HoAs (Fm-3m): calculated and measured properties

Lattice constant a. Calculations give 5.83 Å with PBE. Experiment gives 5.771 Å (NaCl type).

Volume. Calculations give 24.36 Å³/atom with MACE-MPA-0 (machine-learned potential), 24.25 Å³/atom with PBE and 24.06 Å³/atom with r2SCAN. Measurements give 24.02 Å³/atom (diffraction) and 24.00 Å³/atom (diffraction).

Formation energy. Calculations give -1.533 eV/atom with PBE and -1.812 eV/atom with r2SCAN. Measurements give -72 kcal/mol, or -1.56 eV/atom (formation enthalpy, 298 K) and -72.3 kcal/mol, or -1.57 eV/atom (formation enthalpy, NaCl structure).